DFT results

formula & symmetry & system & functional & remark & result & measured \\
\hline
gamma-CuTi-type TiAg & - & uniaxial [110] strain of +0.8% & r2SCAN & - & density of states within about 0.2 eV of the Fermi level 0.395 states/eV per atom; mean Fermi velocity 4.490 10⁵ m/s; energy relative to the unstrained cell 0.205 meV/atom; uniaxial stress, positive in tension 0.550 GPa & - \\
In₂P₃N₅ & I4̄m2 & P = 2 GPa & r2SCAN & - & density 5.235 g/cm³; mean distance to the nearest neighbour 1.991 Å; mean distance from the P site to its 4 nearest neighbours 1.946 Å & - \\
MgGa2Te2Se2 & C2 & - & MS1 & - & mean electron effective mass 0.21 electron masses & - \\
Rh₂PdSn & I4/mmm & - & r²SCAN+D3(BJ) & - & formation energy -0.32 eV per atom & - \\
Rb₂BaMgSb₂ & P4̄m2 & - & r2SCAN & - & formation energy -0.74 eV per atom & - \\
trigonal Se & P3₁21 & uniaxial [11̄00] strain of -0.75% & MACE-MPA-0+D3(BJ) (machine-learned potential) & - & volume 28.6 Å³ per atom & unstrained Se (P3121): volume 26.10 Å³/atom (diffraction) \\
SbSF & Pnma & - & HSE06+D3(BJ) & - & formation energy -1.20 eV per atom & - \\
K₂MnCl₄Br₂ & I4/mmm & under biaxial strain of +2.4% in the (001) plane, other dimensions fixed & r2SCAN & without LO-TO splitting & highest zone-center phonon frequency 344 cm⁻¹ & - \\
ordered Cd₀.₂₅Hg₀.₂₅Zn₀.₅Se & I4̄ & - & PBEsol & - & volume 25.2 Å³ per atom & - \\
BaSr₂W₂O₉ & R3m & - & r2SCAN & doubtful & hole mass (harmonic mean over directions) 1.578 m_e & - \\
Mg3HgZn2Te6 & P3m1 & - & LDA & - & volume 30.8 Å³ per atom & - \\
Tl2HgSiSe4 & I-42m & at 0.5 GPa & HSE06 & - & calculated smallest direct gap 1.416 eV & - \\
PbCdSSe & P6₃mc & fixed HgCdSSe cell & BEEF-vdW & without LO-TO splitting & highest zone-center phonon frequency 312 cm⁻¹ & - \\
Nb3N & P-6m2 & - & HSE06 & without LO-TO splitting & highest zone-center phonon frequency 575 cm⁻¹ & - \\
In₂B₆N₅P₃ & P3m1 & - & LDA & doubtful: it includes the strain energy of another functional's geometry & formation energy -0.21 eV per atom & - \\
Li₂Ga & Cmcm & uniaxial [010] strain of +1% & PBEsol & without LO-TO splitting & highest zone-center phonon frequency 420 cm⁻¹ & - \\
Li₂SrTe₂ & P3̄m1 & - & PET-OMat-S (machine-learned potential) & - & elastic constant C44 20.10 GPa; Poisson's ratio (Hill average) 0.228; longitudinal speed of sound in a polycrystal 3.633 km/s; transverse speed of sound in a polycrystal 2.157 km/s; elastic Debye temperature 231.3 K & - \\
Mo₂Co₂PtNi & P4/mmm & - & r2SCAN & without LO-TO splitting & highest zone-center phonon frequency 285 cm⁻¹ & - \\
Ca₂Ta₂O₇ & Fd3̄m & -4.5% [111] uniaxial strain, lateral dimensions fixed & r²SCAN+SOC & - & calculated band gap 2.69 eV & - \\
Nb₂AuC & R3̄m & under biaxial strain of +1.5% in the (101̄0) plane, other dimensions fixed & HSE06 & - & lowest optical phonon at the zone centre (negative if imaginary) 68.99 cm⁻¹ & - \\
Sc₂CoAg & P4/mmm & P = 3 GPa & HSE06 & - & volume 17.7 Å³ per atom & - \\
MoGeSi & Fdd2 & - & PBEsol+DMFT & - & largest lasting moment of a d shell in the paramagnet 0.055 μB; largest instantaneous moment of a d shell 1.711 μB; mass enhancement of the quasiparticles 1.069 & - \\
BaAuIn2Ge & I4mm & - & r2SCAN & - & resistivity at 300 K 22.6 μΩ cm & - \\
SrTi₂C₂ & I4/mmm & fixed SrMn₂C₂ cell & MACE-MPA-0 (machine-learned potential) & - & lowest optical phonon at the zone centre (negative if imaginary) 59.19 cm⁻¹ & - \\
ScZr₂ZnCu₂Al₃ & Amm2 & - & PET-OMAD-S (machine-learned potential) & - & formation energy -0.40 eV per atom & - \\
SrSn₂As₂ & R3̄m & - & PBEsol & - & formation energy -0.56 eV per atom & - \\
TiP-type MoC & - & P = 12 GPa & HISS & - & lowest optical phonon at the zone centre (negative if imaginary) 167.4 cm⁻¹ & - \\
Sr₂AuSb & P4/mmm & - & vdW-DF3-opt1 & - & volume 29.2 Å³ per atom & - \\
Cd₅AuAg₂ & Immm & - & PBEsol & doubtful: two programs disagree under PBEsol & volume 18.6 Å³ per atom & - \\
Sn₂Se & P6₃/mmc & - & HSE06 & - & volume 26.3 Å³ per atom & - \\
Ca₄Ag & I4/m & - & LDA & - & volume 32.5 Å³ per atom & - \\
Ag₂La₂ON₃ & Pm & - & r2SCAN & - & bulk modulus 92 GPa & - \\